Simulation summary

Gd2ZrO5 (Cmcm) was studied in the Hubbard-I limit (on PBEsol, with multiplets scaled to measurement), where its valence of the f ion in the Hubbard-I limit equals 3 and its valence-band-to-f charge-transfer energy in the Hubbard-I approximation equals 8.2 eV.

Experiment gives ScS (Fm-3m) a formation enthalpy of -413 kJ/mol (NaCl type, 298 K). rock-salt ScS (Fm3̄m) was studied in GGA-PBEsol, where its E_f equals -2.0 eV/atom.